crystal  symmetry  case  functional  remark  cell volume per atom [Å^3/atom]  experiment
NaVS2  R3m, rhombohedral  -1% [11-20] uniaxial strain  GGA-PBEsol  not the ground state  17.7  unstrained NaVS2 (R3m): volume = 16.98 Å³/atom (diffraction)
PbCdTe2  P4/mmm, tetragonal  -  r²SCAN  -  29.4  -
Hf2ZrSnS8  P2/m, monoclinic  -  rev-vdW-DF2  -  22.5  -
MgGa2SiN4  Pmm2, orthorhombic  -  PET-OMAD-S (machine-learned potential)  -  11.1  -
Co4RuSi5  P4/m, tetragonal  -  HISS  -  10.4  -
Zn2MoO4  C2/c  +1.2% uniaxial strain along [010]  r²SCAN  -  13.4  -
ordered Hg0.4Mg0.6S0.2Se0.8  R3m, rhombohedral  +1.6% [0001] uniaxial strain  GGA-PBEsol  -  26.7  -
In2Al5As6P  R3m, rhombohedral  -  GGA-PBEsol  -  24.0  -
Sc2Pd2Ge3  Cmcm  -  PET-OMat-S (machine-learned potential)  -  18.0  -
HfZr2Ni4Ge2Si2  Immm, orthorhombic  -  GGA-PBEsol  -  14.2  -
Ca2Au2Cu3  C2/m, monoclinic  -2.4% [001] uniaxial strain  r²SCAN  -  18.7  -
S  Cmme  -  rVV10  doubtful: it relaxed to a cell whose proportions differ from the given one's by over 8%  24.5  S (Fddd): volume = 25.76 Å³/atom (298 K, diffraction)
ZnI2 (zinc iodide)  R-3m, rhombohedral  -  MACE-MPA-0+D3(BJ) (machine-learned potential)  -  30.9  -
MgV2O2F8  C2/m, monoclinic  +2% biaxial strain parallel to (001)  rev-vdW-DF2  -  14.5  -
NiTeBr  R3m, rhombohedral  -  r2SCAN+rVV10  -  22.8  -
Cu3VSe2Te2  R3m, rhombohedral  -  HSE06  -  24.6  -
cubic calcium metasilicate perovskite  -  P = 3 GPa  CHGNet 0.3.0+D3(BJ) (machine-learned potential)  -  9.0  CaSiO3 (P-1) at ambient pressure: volume = 13.36 Å³/atom (diffraction)
Ta5Mo3  P4/mmm, tetragonal  -  HSE06  -  16.9  -
Cr4AuGeC2  P-6m2, hexagonal  -  r²SCAN  -  11.3  -
InAu2Sb  P21/m  P21/m order with 60% unlike pairs  r²SCAN  -  22.0  -
HfTi2Mo2N5  R3m, rhombohedral  -  SevenNet-l3i5 (machine-learned potential)  -  10.4  -
ordered Ta0.1Nb0.9  P4/mmm, tetragonal  -1% biaxial strain parallel to (001)  MACE-MPA-0 (machine-learned potential)  -  18.1  -
HgBeP  P63/mmc  -  revTPSS  -  17.3  -
Ti2CoAg  I4/mmm, tetragonal  -  r²SCAN  doubtful  15.4  -
anatase titanium dioxide  -  -1% [100] uniaxial strain  MACE-MPA-0 (machine-learned potential)  -  11.8  unstrained TiO2 (I41/amd): volume = 11.35 Å³/atom (298 K, diffraction)
PbGe4Se3Te2  I4mm, tetragonal  -  r²SCAN  -  26.6  -
V9Ir  C2/m, monoclinic  -  r²SCAN  -  13.3  -
Nb7Ru  Im-3m  -  r²SCAN  -  17.3  -
ordered Hf0.5Zr0.5CoPdZn  P-4m2, tetragonal  -  SevenNet-l3i5 (machine-learned potential)  -  15.3  -
ordered Hf0.8Ti0.2SSe  P3m1, trigonal  +2% biaxial strain parallel to (0001)  rVV10  -  24.3  -
W3S2Se4  P3m1, trigonal  +1% [11-20] uniaxial strain  r2SCAN+D3(BJ)  -  20.4  -
Ti4InN2S  P-6m2, hexagonal  -1.2% biaxial strain parallel to (11-20)  HSE06  -  12.8  -